Computed values

1. barium cadmium oxide BaCdO₂ (Pnma, #62): Boltzmann equation in r²SCAN share of the lattice thermal conductivity that is tunnelling between modes at 300 K by the Boltzmann equation in r2SCAN 8.92 %, ratio of the best direction's lattice thermal conductivity to the worst's at 300 K by the Boltzmann equation in r2SCAN 1.15, lattice thermal conductivity in its worst direction at 300 K by the Boltzmann equation in r2SCAN 3.48 W/(m K), mean width of the phonons, as a share of their frequency, at 300 K by the Boltzmann equation in r2SCAN 3.84 %, mean lattice thermal conductivity in r2SCAN at 300 K 3.7 W/(m K)
2. HgCu₂SiTe₃Se (Cm, #8): Boltzmann equation in r²SCAN share of the lattice thermal conductivity that is tunnelling between modes at 300 K by the Boltzmann equation in r2SCAN 5.13 %, ratio of the best direction's lattice thermal conductivity to the worst's at 300 K by the Boltzmann equation in r2SCAN 1.21, lattice thermal conductivity in its worst direction at 300 K by the Boltzmann equation in r2SCAN 1.45 W/(m K), mean width of the phonons, as a share of their frequency, at 300 K by the Boltzmann equation in r2SCAN 3.31 %, mean lattice thermal conductivity at 300 K by the Boltzmann equation in r2SCAN 1.65 W/(m K)
3. ZnIn2SnP4 (I-42m): Boltzmann equation in r²SCAN+rVV10 share of the lattice thermal conductivity that is tunnelling between modes at 300 K by the Boltzmann equation in r2SCAN 0.18 %, ratio of the best direction's lattice thermal conductivity to the worst's at 300 K by the Boltzmann equation in r2SCAN 1.00, lattice thermal conductivity in its worst direction at 300 K by the Boltzmann equation in r2SCAN 39.70 W/(m K), mean width of the phonons, as a share of their frequency, at 300 K by the Boltzmann equation in r2SCAN 0.33 %, mean lattice thermal conductivity in r2SCAN with dispersion forces at 300 K 39.7 W/(m K)
4. GdBN₂ (R3̄c, #167): Boltzmann equation in r²SCAN share of the lattice thermal conductivity that is tunnelling between modes at 300 K by the Boltzmann equation in r2SCAN 8.57 %, mean width of the phonons, as a share of their frequency, at 300 K by the Boltzmann equation in r2SCAN 1.66 %
5. zirconium tin telluride ZrSnTe₄ (Cmc2₁, #36): Boltzmann equation in r²SCAN+rVV10 share of the lattice thermal conductivity that is tunnelling between modes at 300 K by the Boltzmann equation in r2SCAN 1.91 %, ratio of the best direction's lattice thermal conductivity to the worst's at 300 K by the Boltzmann equation in r2SCAN 7.20, lattice thermal conductivity in its worst direction at 300 K by the Boltzmann equation in r2SCAN 0.83 W/(m K), mean width of the phonons, as a share of their frequency, at 300 K by the Boltzmann equation in r2SCAN 1.71 %
6. AgBS₂ (I4̄2d, #122): Boltzmann equation in r²SCAN share of the lattice thermal conductivity that is tunnelling between modes at 300 K by the Boltzmann equation in r2SCAN 10.63 %, ratio of the best direction's lattice thermal conductivity to the worst's at 300 K by the Boltzmann equation in r2SCAN 1.21, lattice thermal conductivity in its worst direction at 300 K by the Boltzmann equation in r2SCAN 2.42 W/(m K), mean width of the phonons, as a share of their frequency, at 300 K by the Boltzmann equation in r2SCAN 2.82 %, mean lattice thermal conductivity in r2SCAN at 300 K 2.75 W/(m K)
7. scheelite-type CrSrO₄: Boltzmann equation in r²SCAN share of the lattice thermal conductivity that is tunnelling between modes at 300 K by the Boltzmann equation in r2SCAN 11.66 %, ratio of the lattice thermal conductivity in r2SCAN at 300 K in the best direction to that in the worst 1.37, lattice thermal conductivity in r2SCAN at 300 K in the worst direction 2.13 W/(m K), mean width of the phonons, as a share of their frequency, in r2SCAN at 300 K 2.6 %, mean lattice thermal conductivity at 300 K by the Boltzmann equation in r2SCAN 2.65 W/(m K)
8. barium magnesium fluoride Ba₂Mg₃F₁₀ (C2/m, #12): Boltzmann equation in r²SCAN share of the lattice thermal conductivity that is tunnelling between modes at 300 K by the Boltzmann equation in r2SCAN 40.00 %, ratio of the best direction's lattice thermal conductivity to the worst's at 300 K by the Boltzmann equation in r2SCAN 1.30, lattice thermal conductivity in its worst direction at 300 K by the Boltzmann equation in r2SCAN 1.43 W/(m K), mean width of the phonons, as a share of their frequency, at 300 K by the Boltzmann equation in r2SCAN 4.10 %, mean lattice thermal conductivity in r2SCAN at 300 K 1.7 W/(m K)
9. beta-HfMo2O8 (C2/c): Boltzmann equation in r²SCAN share of the lattice thermal conductivity that is tunnelling between modes at 300 K by the Boltzmann equation in r2SCAN 16.62 %, ratio of the best direction's lattice thermal conductivity to the worst's at 300 K by the Boltzmann equation in r2SCAN 1.54, lattice thermal conductivity in its worst direction at 300 K by the Boltzmann equation in r2SCAN 1.95 W/(m K), mean width of the phonons, as a share of their frequency, at 300 K by the Boltzmann equation in r2SCAN 2.56 %, mean lattice thermal conductivity in r2SCAN at 300 K 2.44 W/(m K)
10. CuZn3InS5 (P1): Boltzmann equation in r²SCAN share of the lattice thermal conductivity that is tunnelling between modes at 300 K by the Boltzmann equation in r2SCAN 1.75 %, ratio of the best direction's lattice thermal conductivity to the worst's at 300 K by the Boltzmann equation in r2SCAN 1.16, lattice thermal conductivity in its worst direction at 300 K by the Boltzmann equation in r2SCAN 11.16 W/(m K), mean width of the phonons, as a share of their frequency, at 300 K by the Boltzmann equation in r2SCAN 1.91 %, mean lattice thermal conductivity in r2SCAN at 300 K 11.93 W/(m K)
11. alumotantite (TaAlO₄): Boltzmann equation in r²SCAN share of the lattice thermal conductivity that is tunnelling between modes at 300 K by the Boltzmann equation in r2SCAN 5.55 %, ratio of the best direction's lattice thermal conductivity to the worst's at 300 K by the Boltzmann equation in r2SCAN 2.04, lattice thermal conductivity in its worst direction at 300 K by the Boltzmann equation in r2SCAN 6.91 W/(m K), mean width of the phonons, as a share of their frequency, at 300 K by the Boltzmann equation in r2SCAN 1.23 %, mean lattice thermal conductivity in r2SCAN at 300 K 11.21 W/(m K); vs lab value: TaAlO4 (C2/m): thermal conductivity = 3.9 W/(m K) (polycrystal, 94.5% dense, 298 K, laser flash with DSC heat capacity)
12. Ba2La3Ti3NbO15 (P3c1): Boltzmann equation in r²SCAN share of the lattice thermal conductivity that is tunnelling between modes at 300 K by the Boltzmann equation in r2SCAN 50.68 %, mean width of the phonons, as a share of their frequency, in r2SCAN at 300 K 4.8 %